DFT results

YIrZn4 [F-43m], neutral Y-on-Zn antisite, 24-atom cell / HSE06 / calculated largest gap near E$_F$: 0.775 eV / calculated occupied-unoccupied gap: 0.000 eV
monoclinic MnI$_2$O$_6$ [P2$_1$], point defect N$_{O}$ (site 6 of 6), 8.33% N substitution / HLE17 (remark: not the ground state) / calculated largest gap near E$_F$: 1.219 eV / calculated occupied-unoccupied gap: 0.862 eV
tetragonal AlB$_2$N$_3$ [P$\bar{4}$m2] / PBEsol / calculated largest gap near E$_F$: 2.131 eV / calculated occupied-unoccupied gap: 2.131 eV
monoclinic Ag$_2$GeS$_3$ [Cm] / HSE06 / calculated largest gap near E$_F$: 1.704 eV / calculated occupied-unoccupied gap: 1.704 eV [experiment: Ag2GeS3 (Cmc21): band gap 1.98 eV (optical absorption edge)]
trigonal RbNaTeBr$_6$ [P312], point defect O$_{i}^{×}$, supercell of 27 atoms / HSE12 / calculated largest gap near E$_F$: 3.019 eV / calculated occupied-unoccupied gap: 3.019 eV
monoclinic La$_2$Ti$_2$SiO$_9$ [C2/m] / r2SCANh / calculated largest gap near E$_F$: 3.959 eV / calculated occupied-unoccupied gap: 3.959 eV
tetragonal CaWO$_4$ [I4$_1$/a] / LDA+U / calculated largest gap near E$_F$: 4.146 eV / calculated occupied-unoccupied gap: 4.146 eV
rhombohedral Ga$_2$Al$_4$As$_5$Sb [R3], point defect Cd$_{Al}$ (next to 4 As), substitution level 1/16 / HSE06 / calculated largest gap near E$_F$: 1.391 eV / calculated occupied-unoccupied gap: 0.000 eV
Ga4BP5 [I-4m2], Sb substituting for P (site 2 of 3), 1 in 25 / PBEsol / calculated largest gap near E$_F$: 0.461 eV / calculated occupied-unoccupied gap: 0.461 eV
hexagonal CaCuAs [P6$_3$/mmc] / HSE06 / calculated largest gap near E$_F$: 0.659 eV / calculated occupied-unoccupied gap: 0.659 eV
epsilon-InSe [P-6m2] / HSEsol / calculated largest gap near E$_F$: 1.046 eV / calculated occupied-unoccupied gap: 1.046 eV [experiment: band gap 1.31 eV (4 K, near-band-edge photoluminescence peak)]
monoclinic Al$_5$P$_2$As$_3$ [C2] / HSE06 (remark: doubtful: differences from other cells or methods may come from unequal k-meshes, smearings or other settings) / calculated largest gap near E$_F$: 2.164 eV
monoclinic Sn$_3$O$_4$ [P2$_1$/c] / HSE12s / calculated largest gap near E$_F$: 2.722 eV / calculated occupied-unoccupied gap: 2.722 eV [experiment: Sn3O4 (P21/c): band gap 2.61 eV (nanostructure, diffuse reflectance)]
MoO2 [R3m] / mBJ / calculated largest gap near E$_F$: 0.779 eV / calculated occupied-unoccupied gap: 0.779 eV
trigonal NaAgMnTe$_2$ [P3m1], point defect S$_{Te}$ (next to 1 Ag and 3 Mn), substitution level 1/12 / HSE06 (remark: not the ground state) / calculated largest gap near E$_F$: 1.215 eV / calculated occupied-unoccupied gap: 1.215 eV / net magnetic moment of the simulation cell (spin only): 30 μB / highest spin moment of any atom: 4.643 μB
trigonal GeBi$_4$Te$_7$ [P$\bar{3}$m1] / HSE06 / calculated largest gap near E$_F$: 0.951 eV / calculated occupied-unoccupied gap: 0.951 eV [experiment: band gap 0.17 eV (layered, alternating Bi2Te3 quintuple and GeBi2Te4 septuple layers, PbBi4Te7 type, single crystal, 23 K, ARPES)]
orthorhombic Sr$_4$TiCoO$_8$ [Cmmm] / HSE06 / calculated largest gap near E$_F$: 2.400 eV / calculated occupied-unoccupied gap: 2.400 eV / highest spin moment of any atom: 0.997 μB
AcFePb2O6 [R3], Bi substituting for Pb (site 2 of 2), 1 in 6 / HSE06 (remark: doubtful: the moment doesn't fit the electron count, so bands are partly filled on this k-mesh) / calculated largest gap near E$_F$: 0.969 eV / calculated occupied-unoccupied gap: 0.000 eV / net magnetic moment of the simulation cell (spin only): 10.5 μB / highest spin moment of any atom: 4.174 μB
BaAg2SiSTe3 [P1], neutral S-on-Si antisite, 32-atom cell / HSE06 / calculated largest gap near E$_F$: 0.688 eV / calculated occupied-unoccupied gap: 0.688 eV
hexagonal LiO [P63/mmc], Fe substituting for Li (site 1 of 2), 1 in 36 / r²SCAN / calculated largest gap near E$_F$: 0.921 eV / calculated occupied-unoccupied gap: 0.000 eV [experiment: undoped LiO (P63/mmc): optical gap 3.0 eV (powder, 295 K, UV/Vis diffuse reflectance)]
monoclinic Mg$_2$TaN$_3$ [C2/m] / PBEsol+SOC / calculated largest gap near E$_F$: 1.040 eV / calculated occupied-unoccupied gap: 1.040 eV
monoclinic HgWO$_4$ [C2/c], point defect Ga$_{Hg}$, substitution level 1/4 / OFR2 / calculated largest gap near E$_F$: 2.204 eV / calculated occupied-unoccupied gap: 0.000 eV
tetragonal CaAl$_2$Te$_4$ [I422], point defect Sb$_{Te}$, substitution level 1/16 / DD-r2SCANH (remark: doubtful) / calculated largest gap near E$_F$: 1.144 eV
triclinic HgGa$_2$S$_2$Se$_2$ [P1], point defect V$_{Ga}^{×}$ (site 1 of 2), supercell of 35 atoms / HSE06 / calculated largest gap near E$_F$: 0.890 eV / calculated occupied-unoccupied gap: 0.890 eV / net magnetic moment of the simulation cell (spin only): 1 μB / highest spin moment of any atom: 0.439 μB